| crystal | symmetry | system | functional | result | observed |
|---|---|---|---|---|---|
| Li2PdO2 | Immm | -2.25% uniaxial strain along [010] | DFT-PBEsol | shear modulus (Hill average) 47.05 GPa; Young's modulus (Hill average) 123.0 GPa; energy relative to the unstrained cell 2.194 meV/atom; uniaxial stress, positive in tension -3.026 GPa; Poisson's ratio (Hill average) 0.307 | - |
| RuAl2 | Fddd | - | PET-OMAD-S (machine-learned potential) | shear modulus (Hill average) 96.13 GPa; Young's modulus (Hill average) 241.6 GPa; Poisson's ratio (Hill average) 0.257; longitudinal speed of sound in a polycrystal 6.842 km/s; transverse speed of sound in a polycrystal 3.916 km/s; elastic Debye temperature 541.5 K | Debye temperature 520 K (orthorhombic TiSi2 type, ceramic, from elastic constants, ultrasonic pulse echo) |
| ZrSiC2 | P3m1, #156 | - | DFT-PBEsol | shear modulus (Hill average) 52.07 GPa; Young's modulus (Hill average) 141.3 GPa; elastic constant C11 270.4 GPa; elastic constant C12 93.74 GPa; elastic constant C13 132.0 GPa | - |
| ordered Ga0.5Al0.5P | P3m1, #156 | - | DFT-PBEsol | shear modulus (Hill average) 47.78 GPa; Young's modulus (Hill average) 120.9 GPa; elastic constant C11 155.9 GPa; elastic constant C12 57.12 GPa; elastic constant C13 41.08 GPa | - |
| ZrTaGe2 | P4/mmm | - | MACE-MPA-0 (machine-learned potential) | shear modulus (Hill average) 61.94 GPa; Young's modulus (Hill average) 161.1 GPa; elastic constant C11 220.2 GPa; elastic constant C12 153.6 GPa; elastic constant C13 33.54 GPa; elastic constant C33 328.8 GPa | - |
| B1 RbBr | - | - | DFT-PBE | shear modulus (Hill average) 6.34 GPa; Young's modulus (Hill average) 16.14 GPa; elastic constant C11 27.06 GPa; elastic constant C12 4.29 GPa; elastic constant C44 4.19 GPa | shear modulus 6.46 GPa (rock salt, single crystal, 295 K, Hill average of single-crystal constants, ultrasonic pulse), Young's modulus 16.71 GPa (NaCl structure, polycrystal, 298 K, Voigt-Reuss-Hill average of single-crystal constants, from single-crystal elastic constants), C11 31.7 GPa (rock-salt, single crystal, 300 K), C12 4.74 GPa (NaCl structure, single crystal, 4.2 K, adiabatic), C44 3.9 GPa (rock-salt, single crystal, 300 K) |
| Pb3BaF8 | Pm-3m, #221 | - | PET-OMAD-S (machine-learned potential) | shear modulus (Hill average) 19.60 GPa; Young's modulus (Hill average) 54.10 GPa; highest zone-centre vibration of the computed cell 319.2 cm⁻¹; energy of mixing from PbF2 and BaF2 in the Fm-3m structure 2.478 meV/atom; Poisson's ratio (Hill average) 0.380; longitudinal speed of sound in a polycrystal 3.769 km/s | - |
| fluorite-type SrF2 | - | - | DFT-PBEsol | shear modulus (Hill average) 34.45 GPa; Young's modulus (Hill average) 89.50 GPa; elastic constant C11 126.1 GPa; elastic constant C12 48.24 GPa; elastic constant C44 31.74 GPa | shear modulus 34.5 GPa, Young's modulus 88 GPa (298 K), C11 123.5 GPa (fluorite, single crystal, 300 K, ultrasonic), C12 44 GPa (single crystal), C44 31.28 GPa (fluorite, single crystal, 300 K, ultrasonic) |